compound; space group; case; experiment; method; result
As3 Cr1 Fe3; C2/m, No. 12; -; -; r2SCAN+rVV10; "largest atomic moment 2.98 μB; magnetisation 0.00 T; size of the spin polarisation at Fermi level 0.00 %; lead of parallel spins over the best other order -20 meV per magnetic atom"
Hf1 O8 Si1 Sr4; Cmmm, No. 65; -; -; r²SCAN; "shear modulus 83 GPa; Young's modulus 209 GPa"
Be2 O4 Si1; Pnnm, No. 58; -; Be2 O4 Si1 (R-3): volume = 8.82 Å³/atom (diffraction); r²SCAN; volume 7.3 Å³ per atom
Bi1 S3 Sb1; R3m, No. 160; (01-18) face; -; r2SCAN+rVV10; surface energy 0.31 J/m²
Fe2 Mn6 O18 W3; P1, No. 1; transition: Curie; -; HSE06 fit to orders; Curie-Weiss temperature by the fit to orders in HSE06 -451 K
AuSbTe3; R-3m; -; -; r2SCAN+rVV10; volume 28.6 Å³ per atom
Mo1 O6 Y1 Zn2; P1, No. 1; -; -; r²SCAN; volume 12.1 Å³ per atom
Cu1 In1 Mn1 O3; R3m, No. 160; -; -; r2SCAN+U; "largest atomic moment 3.97 μB; magnetisation 0.00 T; lead of parallel spins over the best other order -108 meV per magnetic atom"
B6 F6 N6 Ni1 Ti1; P312, No. 149; -; -; r2SCAN+rVV10; energy of formation -2.08 eV per atom
Ga2 Sn2 Ti1; Pn-3m, No. 224; -; -; PET-MAD, harmonic, on a structure that the potential relaxed and DFT didn't; "lowest optical phonon at Γ (negative if imaginary) by a learned potential 63 cm⁻¹; highest phonon at Γ without the LO shift by a learned potential 314 cm⁻¹; lowest phonon among the waves that double the cell (negative if imaginary) by a learned potential 64 cm⁻¹; most imaginary phonon (negative, or 0 if there is none) by a learned potential 0 cm⁻¹; top of the phonon spectrum by a learned potential 328 cm⁻¹; mean phonon frequency by a learned potential 153 cm⁻¹"
Sc2 Si1; Pmma, No. 51; -; -; r²SCAN; energy of formation -0.68 eV per atom
BeB2; F-43m; -; BeB2 (phase not stated): formation enthalpy = -15.5 kcal/mol (298 K); the RPA on formation and cohesion (on r2SCAN's orbitals); "formation energy by the RPA -0.01 eV per atom; cohesive energy by the RPA 4.81 eV per atom"
Be2 In1 N5 Si2; Pc, No. 7; -; -; r²SCAN; energy of formation -1.07 eV per atom
La3 Mg4 O21 Sb5; P1, No. 1; -; -; r2SCAN+U; net moment 0.00 μB per atom
Mn6 O7 Zn1; R3, No. 146; -; -; r2SCAN+U; calculated least direct gap 0.97 eV
CF-type CaAl₂O₄; -; (001) face; -; r²SCAN; surface energy 1.73 J/m²